First-principles data

## SnCdPb₂Te₄ (Cccm, orthorhombic), +0.8% uniaxial strain along [100]
GGA-PBEsol results
cell volume per atom: 31.2 Å³ per atom

## Ti3GaN (Cmcm)
r2SCAN meta-GGA results
bulk modulus B: 167 GPa

## Tl₄O₅Te (I4/m, tetragonal)
GGA-PBEsol results
ΔH_f: -0.89 eV per atom

## GeSSe (P6₃mc, hexagonal)
revPBE0 results
calculated lowest direct band-gap energy E_dir: 1.908 eV

## AlFe₄Hf₅ (P4/mmm, tetragonal)
r2SCAN meta-GGA results
remark: doubtful
degree of spin polarisation around E_F: 23.72 %

## Ga₈CoLu₂ (P4/mmm, tetragonal)
DFT-LDA results
remark: doubtful: it includes the strain energy of another functional's geometry
ΔH_f: -0.52 eV per atom

## InAlIr₂ (P-3m1, trigonal)
MS2 results
near-Fermi-level density of states (DOS, window half-width ≈ 0.4 eV): 0.400 states/eV per atom

## Pt₆TiNb (P4/mmm, tetragonal)
GGA-PBEsol results
near-Fermi-level density of states (DOS, window half-width ≈ 0.2 eV): 1.108 states/eV per atom

## IrMn₄Ta₅ (P4/mmm, tetragonal), +2.4% uniaxial strain along [110]
PET-OMat-S (machine-learned potential) results
cell volume per atom: 14.9 Å³ per atom

## RhMgBa₂O₆ (Fm-3m, cubic)
v2-sregTM results
remark: not the ground state
magnetic moment per atom: 0.30 μ_B/atom

## PdMoTiTa (P4mm, tetragonal)
DFT-LDA results
near-Fermi-level density of states (DOS, window half-width ≈ 0.2 eV): 0.767 states/eV per atom
average v_F: 3.586 10⁵ m/s

## CuThPO (P4/nmm, tetragonal), +1% biaxial strain in the (110) plane
r2SCAN meta-GGA results
cell volume per atom: 15.9 Å³ per atom

## PdCu2Si (Amm2)
MN15-L results
near-Fermi-level density of states (DOS, window half-width ≈ 0.2 eV): 0.289 states/eV per atom

## ReCu₄Te₃Se (Cm, monoclinic), on the lattice of Cu4MnTe3Se
HSE06 hybrid DFT results
calculated band-gap energy: 0.00 eV

## Mn2In (Cmcm)
r2SCAN meta-GGA results
remark: not the ground state; doubtful: it relaxed to a cell whose proportions differ from the given one's by over 8%
lowest zone-center optical phonon frequency (negative if imaginary): 34.67 1/cm

## Au₃SbO₆ (Cmmm, orthorhombic)
SevenNet-l3i5 (machine-learned potential) results
remark: without LO-TO splitting
highest Γ-point phonon frequency: 592 1/cm

## CrBO4 (I-4)
r2SCAN meta-GGA results
calculated band-gap energy: 0.45 eV

## AgNCO (Cmcm, orthorhombic)
DFT-LDA results
cell volume per atom: 13.4 Å³ per atom

## BiSc₄Te₂Se (I4/mmm, tetragonal)
r2SCAN meta-GGA results
ΔH_f: -1.28 eV per atom

## BaPbTeO6 (P312)
GGA-PBEsol results
bulk modulus B: 82 GPa

## HfMgTe₂ (P6₃/mmc, hexagonal)
r2SCAN meta-GGA results
cell volume per atom: 24.8 Å³ per atom

## B₄N₂AsSb (P-4m2, tetragonal)
GGA-PBEsol results
near-Fermi-level density of states (DOS, window half-width ≈ 0.2 eV): 0.146 states/eV per atom

## NbHf₂Te₆ (P-31m, trigonal), P-31m order with 33% unlike pairs
DFT-LDA results
remark: doubtful: it includes the strain energy of another functional's geometry
E_rel (reference: P-31m ordering, 67% unlike pairs): -1.127 meV/atom

## AlAs (Pa-3, cubic)
PET-OMat-S (machine-learned potential) results
Vickers hardness (empirical model): 5.590 GPa
v_L (polycrystal): 5.387 km/s
transverse elastic wave velocity in the polycrystal: 3.077 km/s
Θ_D (elastic): 365.3 K
experiment: AlAs (F-43m): Knoop hardness 5 GPa, longitudinal speed of sound 5.7 km/s (approximate, derived from GaAs/AlAs superlattice line frequencies with elastic model, along growth axis, Raman folded acoustic phonons); AlAs (sphalerite, F-43m): Debye temperature 417 K